Simulation summary

B1 indium monoselenide; DFT (PBE); volume: 26.0 Å^3/atom
LaPd$_{2}$P$_{2}$ (No. 139), +3.6% (001) biaxial strain; DFT (PBEsol); volume: 17.7 Å^3/atom
TiMoGeSi$_{3}$ (No. 5), -0.75% (001) biaxial strain; DFT (PBEsol); volume: 13.8 Å^3/atom
TiNbO4 (Cmmm); SevenNet-l3i5 (machine-learned potential); volume: 11.5 Å^3/atom
Ta$_{2}$GeSn (No. 187); PET-MAD-S 1.6 (machine-learned potential); volume: 27.3 Å^3/atom
SnAg$_{2}$Cu (No. 225), at 12 gigapascals; DFT (PBE); volume: 16.3 Å^3/atom
Li4Sr (P63/mmc), +2.4% uniaxial strain along [0001]; DFT (PBE); volume: 27.7 Å^3/atom
W$_{3}$Ni (No. 221); DFT (PBEsol); volume: 14.4 Å^3/atom
KFeSe$_{2}$ (No. 15), +2% (001) biaxial strain; r2SCAN meta-GGA; volume: 29.1 Å^3/atom
SnSiPAs (No. 160); DFT-LDA; volume: 21.4 Å^3/atom
SiO2 (P6222), +1.6% biaxial strain in the (11-20) plane; Tersoff (force field); volume: 14.5 Å^3/atom [observed: unstrained SiO2 (P6222): volume = 13.23 Å³/atom (diffraction)]
Sc$_{4}$SeTe$_{5}$ (No. 8), at 4 gigapascals; rev-vdW-DF2; volume: 25.1 Å^3/atom